DFT results

## 3R-TaS2 (R3m), started as R3m (form 1)
PBE+D3(BJ) results
DOS near E_F (about ±0.2 eV): 0.729 states/eV per atom
Fermi-surface average of v_F: 2.785 10⁵ m/s
direction-averaged ω_p: 3.039 eV
in-plane Drude plasma frequency: 3.694 eV
bare c-axis plasma frequency ω_p,c: 0.647 eV
direction-averaged resistivity scaling figure of merit (ρ_0λ): 16.19 10⁻¹⁶ Ω m²
experimental value: TaS2 (P63/mmc): plasma energy = 2.98 eV (roughly, in the basal plane, from the integrated optical conductivity, on a single crystal)

## Ba2NbO6Ti (No. 123), in the Sr2TiNbO6 lattice
LDA results
DOS near E_F (about ±0.2 eV): 0.185 states/eV per atom

## Pt2SiTa (No. 26)
r2SCAN+SOC results
DOS near E_F (about ±0.2 eV): 0.431 states/eV per atom

## CoNiSi2W2 (No. 166)
r²SCAN results
DOS near E_F (about ±0.2 eV): 0.313 states/eV per atom
spin polarization ratio near the Fermi energy: 42.99 %
largest atomic spin magnetic moment: 1.170 μB